{"compound": "TiN", "system": "-0.75% uniaxial strain along [111]", "method": "GFN1-xTB (tight binding)", "average volume per atom [Å³ per atom]": 9.2, "experiment": "unstrained TiN (Fm-3m): volume 9.51 Å³/atom (diffraction)"}
{"compound": "tetragonal MnAu2", "space_group": "I4/mmm, tetragonal", "system": "+3% biaxial strain in the (001) plane", "method": "revPBE", "electronic density of states near the Fermi level (within about 0.2 eV) [states/eV per atom]": 0.342, "average Fermi velocity [10⁵ m/s]": 7.710, "degree of spin polarisation around EF [%]": -8.52, "highest spin moment of any atom [μ_B]": 3.915, "experiment": "unstrained MnAu2 (tetragonal, I4/mmm): ordered moment 3.04 μB (for Mn, 290 K)"}
{"compound": "AlN", "method": "PW91", "conduction-band effective mass [m0]": 0.30}
{"compound": "buetschliite (K2CaC2O6)", "system": "-3% biaxial strain in the (10-10) plane", "method": "DFT (LDA)", "average volume per atom [Å³ per atom]": 12.4, "experiment": "unstrained K2CaC2O6 (R-3m): volume 13.80 Å³/atom (diffraction)"}